{"formula": "nickel copper telluride NiCuTe", "sg": "No. 216", "case": "(001) plane strained biaxially by -3%, remaining dimensions unchanged", "xc": "r²SCAN+SOC", "density of states within about 0.2 eV of the Fermi level [states/eV per atom]": 0.467, "mean Fermi velocity [10⁵ m/s]": 6.427, "energy relative to the unstrained cell [meV/atom]": 24.37, "mean in-plane stress, positive in tension [GPa]": -8.485}
{"formula": "MgZn3Ge4As8", "sg": "P1", "xc": "HSE06", "remark": "without LO-TO splitting", "highest zone-center phonon [cm⁻¹]": 314}
{"formula": "Ir2Ni2GeSi", "sg": "No. 99", "xc": "r2SCAN", "density [g/cm³]": 13.13, "mean distance to the nearest neighbour [Å]": 2.350, "lattice constant a [Å]": 3.548, "lattice constant c [Å]": 6.054, "mean distance from the Ir site to its 13 nearest neighbours [Å]": 2.777}
{"formula": "cubic CdS", "sg": "No. 216", "case": "biaxial ε∥ = -0.5%, (110) plane", "xc": "r2SCAN", "energy relative to the unstrained cell [meV/atom]": 0.459, "mean in-plane stress, positive in tension [GPa]": -0.435}
{"formula": "iron boride FeB", "sg": "No. 63", "case": "biaxial ε∥ = +1.2%, (001) plane", "xc": "mBEEF", "magnetic moment [μB per atom]": 0.94, "experiment": "unstrained FeB (beta-FeB type, Pnma): saturation moment per atom = 0.55 μB (4 K, magnetometry)"}
{"formula": "alpha-BiB3O6", "sg": "C2", "xc": "r2SCAN", "remark": "doubtful: two programs disagree under PBEsol", "lattice constant a [Å]": 7.130, "lattice constant b [Å]": 5.031, "experiment": "a = 7.116, b = 4.993, c = 6.508 Å (monoclinic, crystal structure from earlier work, on the paper's own axes)"}
{"formula": "cadmium nickel gold nitride CdNi2AuN", "sg": "No. 123", "xc": "r2SCAN", "density of states within about 0.2 eV of the Fermi level [states/eV per atom]": 0.695, "Drude plasma energy (mean over directions) [eV]": 3.587, "Drude plasma energy (in the basal plane) [eV]": 3.437, "Drude plasma energy (along c) [eV]": 3.871, "resistivity times mean free path, ρλ (mean over directions) [10⁻¹⁶ Ω m²]": 12.40, "resistivity times mean free path, ρλ (in the basal plane) [10⁻¹⁶ Ω m²]": 13.10}
{"formula": "LaZrPO6", "sg": "No. 149", "xc": "r2SCAN", "volume [Å³ per atom]": 12.8}
{"formula": "hafnium niobium carbide HfNb2C3", "sg": "No. 164", "xc": "r2SCAN", "formation energy [eV per atom]": -0.68}
{"formula": "MgZn3O4", "sg": "Pmm2", "xc": "PBEsol+U", "calculated band gap [eV]": 1.93, "experiment": "MgZn3O4 (alloy, P63mc): band gap = 3.83 eV (film, optical absorption)"}
{"formula": "HfTiNi6", "sg": "Cmmm", "xc": "PBEsol", "density of states within about 0.2 eV of the Fermi level [states/eV per atom]": 0.783, "shear modulus (Hill average) [GPa]": 85.24, "Young's modulus (Hill average) [GPa]": 224.5, "Poisson's ratio (Hill average)": 0.317, "longitudinal speed of sound in a polycrystal [km/s]": 5.624, "transverse speed of sound in a polycrystal [km/s]": 2.912}
{"formula": "full-Heusler MgPd2Sb", "xc": "LDA", "volume [Å³ per atom]": 16.4}
{"formula": "zinc-blende BP", "sg": "F-43m", "case": "-1.6% uniaxial strain along [001]", "xc": "SCAN0", "volume [Å³ per atom]": 11.3, "experiment": "unstrained BP (F-43m): volume = 11.68 Å³/atom (diffraction)"}
{"formula": "HfZr3Au4Al4", "sg": "Imm2", "xc": "HSE06", "calculated band gap [eV]": 0.00}
{"formula": "Sr4SbAs", "sg": "Cmcm", "xc": "PBEsol", "bulk modulus [GPa]": 31}
{"formula": "Sc2SSe2", "sg": "No. 71", "case": "at 3 GPa", "xc": "PBEsol", "volume [Å³ per atom]": 21.1}